DFT (PBEsol) run on Y₂MoN₂O₂ (P6̄m2, no. 187) (remark: doubtful) finished: electron spin polarization in an energy window around EF = -2.07 %
r2SCAN meta-GGA run on CaMnS₃ (P6₃mc, no. 186) finished: theoretical Eg = 0.00 eV
r2SCAN meta-GGA run on Ca₃TiCBi₂ (P6̄m2, no. 187) finished: atomic volume = 26.0 Å³/atom
GFN1-xTB (tight binding) run on zinc-blende SnGe finished: atomic volume = 28.3 Å³/atom
DFT (PBEsol) run on IrCoAl₂ (P4/mmm, no. 123), -2% uniaxial strain parallel to [110] finished: atomic volume = 12.2 Å³/atom
rSCAN run on VTaNbC₃ (P3m1, no. 156) finished: D(E) averaged from about 0.4 eV below to about 0.4 eV above EF = 0.422 states/eV per atom
DFT (PBE) run on BaLaMn2Sb4 (I4mm), +1.2% biaxial strain in the (110) plane finished: out-of-plane strain normal to (110) = -0.620 %
DFT-LDA run on Mo₂SSe₃ (P3m1, no. 156), +1.5% [11̄00]/[112̄0] shear strain finished: directionally averaged hole effective mass (harmonic mean) = 0.883 m_0, strain-induced change in total energy = 1.036 meV atom⁻¹, σ_shear = 1.156 GPa
DFT (PBE) run on Zn₃Ge₃P₄F₄ (Imm2, no. 44) finished: atomic volume = 19.2 Å³/atom
SevenNet-l3i5+D3(BJ) (machine-learned potential) run on Ba₂ZrTiO₆ (Fm3̄m, no. 225), ε_biax = -1.6% in the (110) plane finished: strain-induced change in total energy = 7.369 meV atom⁻¹, average in-plane normal stress (+ tensile, − compressive) = -5.427 GPa
rev-vdW-DF2 run on Tl2SiF6 (Fm-3m), -3% biaxial strain in the (111) plane finished: strain-induced change in total energy = 3.665 meV atom⁻¹, average in-plane normal stress (+ tensile, − compressive) = -1.093 GPa
CHGNet 0.3.0 (machine-learned potential) run on Ru₄Ir₃ (P3m1, no. 156), -0.75% uniaxial strain parallel to [112̄0] finished: atomic volume = 14.2 Å³/atom
PET-MAD-S 1.6 (machine-learned potential) run on YGa₂InN₄ (P2/m, no. 10) finished: softest optical mode frequency at q = 0 (negative if unstable) = 92.58 cm-1
r²SCAN+D3(BJ) run on bismuth pentafluoride (I4/m, no. 87) finished: atomic volume = 14.4 Å³/atom [experiment: volume = 15.26 Å³/atom (diffraction)]
DFT (PBEsol) run on rock-salt lead telluride (Fm3̄m, no. 225) finished: atomic volume = 33.5 Å³/atom [experiment: volume = 33.90 Å³/atom (diffraction)]
r2SCAN meta-GGA run on TiSi (Cmmm) finished: D(E) averaged from about 0.2 eV below to about 0.2 eV above EF = 0.538 states/eV per atom, average Fermi velocity = 4.816 10⁵ m/s
BLYP run on ScRh₆C₂S₂ (Pm, no. 6), at the lattice parameters of ScRh₆C₂Se₂ finished: D(E) averaged from about 0.4 eV below to about 0.4 eV above EF = 0.692 states/eV per atom
GFN1-xTB (tight binding) run on Ga₅AlP₆ (P3m1, no. 156), ε_biax = -0.5% in the (0001) plane finished: atomic volume = 22.2 Å³/atom
DFT (PBE) run on In₂GaAlSb₄ (Pm, no. 6) finished: formation energy from the elements = -0.12 eV/atom
DFT (PBE) run on Hf2ZrS6, sheet, +1.5% biaxial strain in its plane (remark: doubtful) finished: effective mass of electrons = 0.50 m_0
GW (G₀W₀@PBEsol) run on tetragonal BTO (P4mm, no. 99) finished: theoretical smallest valence-to-conduction band gap at the same k-point = 3.982 eV [experiment: smallest direct gap = 3.13 eV (tetragonal, single crystal, 298 K, from k^2 extrapolation, optical absorption edge)]
MACE-MPA-0 (machine-learned potential) run on Cr₇MoN₈ (Cm, no. 8) finished: softest optical mode frequency at q = 0 (negative if unstable) = -35.57 cm-1
DFT (PBE) run on spinel cadmium indate, (001) plane strained biaxially by +2.4%, remaining dimensions unchanged finished: nearest-neighbor distance averaged over all atoms = 2.238 Å, shortest In–neighbor distance in the first coordination shell = 2.230 Å, maximum distance from In to its first-shell neighbors = 2.255 Å
PET-MAD-S 1.6 (machine-learned potential) run on Ga₂InN₃ (P3̄m1, no. 164) finished: elastic stiffness constant C44 = 112.7 GPa, Poisson's ratio from the Hill-averaged bulk and shear moduli = 0.276, longitudinal sound speed in the polycrystalline material = 6.963 km s⁻¹, vt (polycrystal) = 3.872 km s⁻¹, Debye temperature from elastic constants = 587.2 K